First-principles data

At the GGA-PBE level, hexagonal YNbN2S (space group P-6m2) (under uniaxial strain of +1% in the [0001] direction) (remark: without LO-TO splitting) shows a highest-frequency Γ mode without LO–TO splitting of 785 cm⁻¹.
According to GGA-PBE, Ga3As2Bi (space group I-4m2) (remark: without LO-TO splitting) has a highest-frequency Γ mode without LO–TO splitting of 230 cm⁻¹.
At the GGA-PBEsol level, cubic CoFe (space group Pm-3m) (external pressure of 6 GPa) (remark: without LO-TO splitting) shows a highest-frequency Γ mode without LO–TO splitting of 269 cm⁻¹.
According to SevenNet-0 (machine-learned potential), rhombohedral NaLiNb2Se6 (space group R32) (remark: without LO-TO splitting) has a highest-frequency Γ mode without LO–TO splitting of 252 cm⁻¹.
As measured, SnS2 (P-3m1) has a highest zone-centre phonon of 339 cm⁻¹ (single crystal, room-temperature far-infrared reflectivity). At the DFT-LDA level, 2H-tin(IV) sulfide (remark: without LO-TO splitting) shows a highest-frequency Γ mode without LO–TO splitting of 337 cm⁻¹.
According to PBE+D3(BJ), rhombohedral Zn2AsI (space group R3m) (remark: without LO-TO splitting) has a highest-frequency Γ mode without LO–TO splitting of 261 cm⁻¹.
At the SevenNet-0 (machine-learned potential) level, Ta3W4Ag (space group Pm) (remark: without LO-TO splitting) shows a highest-frequency Γ mode without LO–TO splitting of 198 cm⁻¹.
At the EAM (force field) level, rhombohedral W3Mo3Co7 (space group R3m) (remark: without LO-TO splitting) shows a highest-frequency Γ mode without LO–TO splitting of 390 cm⁻¹.
According to GFN1-xTB (tight binding), rhombohedral Ti2NbVN4 (space group R3m) (remark: without LO-TO splitting) has a highest-frequency Γ mode without LO–TO splitting of 502 cm⁻¹.
According to Stillinger-Weber (force field), trigonal CdHgZnTe3 (space group P3m1) (remark: without LO-TO splitting) has a highest-frequency Γ mode without LO–TO splitting of 263 cm⁻¹.
At the MACE-MPA-0 (machine-learned potential) level, tetragonal RbZnScN2 (space group P-4m2) (remark: without LO-TO splitting) shows a highest-frequency Γ mode without LO–TO splitting of 428 cm⁻¹.
According to PET-OMAD-S (machine-learned potential), hexagonal Ti2NI (space group P-6m2) (remark: without LO-TO splitting) has a highest-frequency Γ mode without LO–TO splitting of 414 cm⁻¹.